First-principles data

[PET-OMat-S+D3(BJ) (machine-learned potential)] MgTe [R-3m, no. 166], -2% [11-20] uniaxial strain: volume = 31.5 Å³/atom [measured: unstrained MgTe (P63mc): volume 33.00 Å³/atom (diffraction)]
[DFT (r2SCAN)] Zr2LaN3 [I4/mmm, no. 139]: density = 7.099 g/cm³, mean distance to the nearest neighbour = 2.253 Å, lattice constant a = 3.439 Å, lattice constant c = 14.37 Å, mean distance from the La site to its 6 nearest neighbours = 2.477 Å
[PBEsol+SOC] NaScO2 [R3m]: calculated smallest direct gap = 4.638 eV
[hybrid DFT (HSE06)] W2Ru3Pt3 [P-6m2]: volume = 14.3 Å³/atom
[hybrid DFT (HSE06)] Pt4ScHfMg2Sr2 [C222, no. 21]: density of states within about 0.2 eV of the Fermi level = 0.395 states/eV per atom
[DFT (PBEsol)] ZnCN2 [R-3m, no. 166] (remark: doubtful): hole mass (harmonic mean over directions) = 0.867 m_e
[DFT (r2SCAN)] AlInPAs [R3m, no. 160], at p = 2 GPa: change in volume = -2.592 %
[hybrid DFT (HSE06)] InAl2N3 [I-4m2], at 10 GPa: calculated smallest direct gap = 3.240 eV
[DFT-LDA] Co4AgNb [F-43m, no. 216] (remark: doubtful): formation energy = -0.07 eV/atom
[DFT (PBEsol)] BiLiCl6 [P312, no. 149]: formation energy = -0.85 eV/atom
[DFT (PBEsol)] Al2B5N6P [R3m, no. 160]: calculated band gap = 0.00 eV
[rigid-ion Morse (force field)] SrCa4O5 [C2/m], +0.8% biaxial strain in the (001) plane: energy relative to the unstrained cell = 1.172 meV/atom, mean in-plane stress, positive in tension = 1.621 GPa
[DFT (PBEsol)] IrLaSb [P6_3/mmc, no. 194]: formation energy = -0.78 eV/atom
[SCAN] Mg2YSi2 [P4/mmm]: volume = 19.9 Å³/atom
[DFT (PBEsol)] Cd4SeS2Te [Cm, no. 8]: formation energy = -0.53 eV/atom
[DFT (PBEsol)] GaCa5 [P4/mmm, no. 123]: resistivity at 300 K = 21.5 μΩ cm
[DFT (PBEsol)] InB3N4 [P-43m, no. 215] (remark: doubtful): hole mass (harmonic mean over directions) = 1.043 m_e
[vdW-DF-cx] HgAuCsTe2 [Cmme, no. 67]: calculated band gap = 1.03 eV
[DFT (r2SCAN)] ZrCdAg2 [I-4m2]: density = 9.182 g/cm³, mean distance to the nearest neighbour = 2.910 Å, lattice constant a = 4.752 Å, lattice constant c = 6.718 Å, mean distance from the Cd site to its 12 nearest neighbours = 3.060 Å
[rev-vdW-DF2+SOC] SrNiZn2 [R3m], on the lattice of SrNiCu2: calculated band gap = 0.00 eV
[PET-OMAD-S (machine-learned potential)] SiO2 [P6_322, no. 182], +1.6% [0001] uniaxial strain: lowest optical phonon at the zone centre (negative if imaginary) = 30.43 cm⁻¹
[PET-OMAD-S (machine-learned potential)] Al2SiSe [I-42d, no. 122]: formation energy = -0.26 eV/atom
[DFT (PBEsol)] Cs2Li4PSb [Pmm2] (remark: doubtful): mean electronic relative permittivity = 6.427, long-wavelength refractive index (mean over directions) = 2.535
[hybrid DFT (HSE06)] Ag2MgSbS4 [I-42m, no. 121]: volume = 24.7 Å³/atom